| compound | space group | system | functional | remark | result | lab value |
|---|---|---|---|---|---|---|
| BiLaRb2S2Te2 | #10 | - | PBEsol | - | average electronic part of the relative permittivity 7.138; directionally averaged long-wavelength refractive index 2.672 | - |
| As2BaBi | #12 | - | PET-OMAD-S (machine-learned potential) | - | B0 29 GPa | - |
| Sr3Ag2Mg2P4 | P-3m1 | +2% biaxial strain in the (10-10) plane, other dimensions held | r2SCAN | - | mean NN distance 2.762 angstrom; min. Sr–1NN distance 3.191 angstrom; d_max from Sr to its first coordination shell 3.742 angstrom | - |
| AgCuAl6 | Fm-3m | - | HSE06 | - | lowest zone-centre optic mode frequency (negative when imaginary) 58.86 cm⁻¹ | - |
| rhombohedral graphite (C) | R-3m | -1.2% biaxial strain in the (0001) plane | r2SCAN+rVV10 | - | atomic volume 8.5 Å³ per atom | unstrained C (R-3m): volume = 8.74 Å³/atom (diffraction) |
| AsNa3Se4 | #121 | at the lattice parameters of Na3SbSe4 | WC | - | theoretical VBM–CBM gap 1.30 eV | - |
| GaIn2N3 | #164 | ε = +1.5% along [0001], all other strain components zero | PBEsol0 | - | theoretical direct band gap 2.134 eV | - |
| Al4GaN5 | #44 | - | PBEsol | - | enthalpy of formation -1.28 eV/atom | - |
| Ta5Mo2 | R-3m | - | vdW-DF2 | - | theoretical VBM–CBM gap 0.00 eV | - |
| Al4SbAs3 | Pm-3m | - | r2SCAN | - | electronic DOS in a window of about ±0.4 eV centered on the Fermi energy 0.390 states/eV per atom; maximum phonon frequency at Γ (simulation cell) 304.3 cm⁻¹ | - |
| AsGaInSb | #25 | - | PET-OMAD-S (machine-learned potential) | - | enthalpy of formation -0.14 eV/atom | - |
| P (phosphorus) | #10 | -0.5% axial strain in the [010] direction | r2SCAN+D3(BJ) | without LO-TO splitting | highest-frequency Γ mode without LO–TO splitting 480 cm⁻¹ | unstrained P (orthorhombic A17 black phosphorus, Cmce): highest zone-centre phonon = 467 cm⁻¹ (Raman) |
| AuInSTe | #24 | - | MACE-MPA-0+D3(BJ) (machine-learned potential) | without LO-TO splitting | highest-frequency Γ mode without LO–TO splitting 279 cm⁻¹ | - |
| SnMoS4 | Cm | - | r2SCAN+rVV10 | - | ρ_calc 4.620 g/cm³; mean NN distance 2.448 angstrom; cell parameter a 11.96 angstrom; lattice parameter b 3.373 angstrom; lattice parameter c 6.189 angstrom; conventional-cell β 99.08 deg | - |
| Mg5Se3Te2 | R3m | - | HSE06 | - | enthalpy of formation -1.24 eV/atom | - |
| AsCu2Ge4Sb5 | #8 | - | HSE06 | - | enthalpy of formation 0.03 eV/atom | - |